First-principles data

Q: What does PBEsol+DMFT give for tetragonal CoRuSi (P4/nmm, #129)?
A: The largest lasting magnetic moment of any d shell in the paramagnetic regime is 0.294 μB, the largest instantaneous d-shell magnetic moment is 1.497 μB and the quasiparticle mass enhancement is 1.452.

Q: What does PET-OMat-S (machine-learned potential) give for hexagonal BiCuCa (P6$_3$mc, #186)?
A: The Debye temperature Θ$_D$ from the average sound velocity is 228.8 K.

Q: What does PET-OMat-S (machine-learned potential) give for hexagonal calcium monoselenide (P6$_3$/mmc, #194)?
A: The elastic stiffness coefficient c$_{44}$ is 29.85 GPa, the ν$_{VRH}$ is 0.235, the longitudinal wave speed c$_L$ in a polycrystal is 4.823 km/s, the polycrystalline transverse sound velocity is 2.838 km/s and the Debye temperature Θ$_D$ from the average sound velocity is 312.5 K.

Q: What does r2SCAN meta-GGA give for orthorhombic Bi$_9$Cd$_4$Sr$_9$ (Pbam, #55) (biaxially strained by -1% in the (010) plane)?
A: The volume per atom is 34.7 Å³ per atom.

Q: What does PET-OMAD-S (machine-learned potential) give for Cs2SiH6 (Fm-3m) (-2% uniaxial strain along [001])?
A: The energy difference ΔE with respect to the unstrained lattice is 0.405 meV atom⁻¹ and the uniaxial tensile stress (negative in compression) is -0.379 GPa.

Q: What does DFT-LDA give for hexagonal NaKRbSb (P$\bar{6}$m2, #187)?
A: The calculated electronic band gap is 0.47 eV.

Q: What does r2SCAN meta-GGA give for NiTiO3 (R32) (R32 order with 75% unlike pairs)?
A: The highest spin magnetic moment among all atomic sites is 1.636 μB and the E$_{rel}$ (reference: R$\bar{3}$ ordering, 25% unlike pairs) is 37.64 meV atom⁻¹.
In experiments on NiTiO3 (trigonal, R-3), the ordered moment is 2.2 μB (for Ni, 4.2 K).

Task: estimate the DFT-LDA result for rhombohedral In$_2$ScKBr$_6$ (R3, #146) (remark: doubtful: it includes the strain energy of another functional's geometry).
Answer: heat of formation -1.74 eV per atom

Q: What does HSE06 hybrid DFT give for trigonal ZnBe$_2$BaB$_2$O$_6$F$_2$ (P$\bar{3}$, #147) (at 2 GPa)?
A: The electron band mass is 0.58 m₀.

Q: What does mBEEF give for orthorhombic GeSi$_7$C$_2$ (Imm2, #44) (at 1.5 GPa)?
A: The density of states within about 0.2 eV of the Fermi energy is 0.079 states/eV per atom.

Task: estimate the DFT (PBEsol) result for PtCu2Al3 (P-3m1).
Answer: B$_0$ 156 GPa

Q: What does DFT (PBEsol) give for cubic burnt lime (Pm$\bar{3}$m, #221) (at 6 GPa)?
A: The direction-averaged hole mass m$_h$ (harmonic mean) is 0.674 m₀.

Q: What does MACE-MPA-0 (machine-learned potential) give for cubic Sn$_4$Cu$_3$SrO$_{12}$ (Im$\bar{3}$, #204)?
A: The volume per atom is 11.8 Å³ per atom.

Task: estimate the PET-OMAD-S (machine-learned potential) result for Ba3Al2In4 (C2/m) (remark: without LO-TO splitting).
Answer: top zone-centre optical mode 235 cm-1

Q: What does r2SCAN meta-GGA give for trigonal In$_4$NSb$_3$ (P3m1, #156)?
A: The volume per atom is 30.0 Å³ per atom.

Task: estimate the r2SCAN+D3(BJ) result for triclinic C$_{12}$H$_{16}$NiO$_2$S$_8$ (P$\bar{1}$, #2) (remark: doubtful).
Answer: direction-averaged hole mass m$_h$ (harmonic mean) 1.649 m₀

Task: estimate the DFT (PBEsol) result for thortveitite-type magnesium diarsenate.
Answer: volume per atom 11.9 Å³ per atom
Experimentally, it has a volume of 11.77 Å³/atom (diffraction).

Task: estimate the DFT-LDA result for orthorhombic CuCoRu$_2$W$_4$ (Amm2, #38).
Answer: density of states within about 0.2 eV of the Fermi energy 0.741 states/eV per atom

Task: estimate the MS0 result for TiVSn2S8 (P-3m1).
Answer: calculated electronic band gap 0.00 eV

Task: estimate the DFT (PBEsol) result for tetragonal CdPb$_3$Se$_4$ (I4/mmm, #139) (remark: doubtful: two programs disagree under PBEsol).
Answer: 589 nm extinction coefficient 3.107

Q: What does GAM give for orthorhombic Pt$_3$TiHf$_4$ (Cmmm, #65)?
A: The density of states within about 0.2 eV of the Fermi energy is 1.347 states/eV per atom.

Task: estimate the r2SCAN meta-GGA result for orthorhombic Pd$_2$FeSe$_2$ (Ibam, #72) (under uniaxial strain of -0.8% in the [010] direction) (remark: doubtful).
Answer: volume per atom 16.6 Å³ per atom

Task: estimate the HSE06 hybrid DFT result for tetragonal ZrBaN$_2$ (P4/nmm, #129) (uniaxially strained by +3% along [001], zero transverse strain).
Answer: electron band mass 0.34 m₀

Task: estimate the r2SCAN meta-GGA result for rhombohedral NiV$_2$TiSi$_2$ (R$\bar{3}$m, #166) (biaxially strained by -1.5% in the (0001) plane).
Answer: volume per atom 15.3 Å³ per atom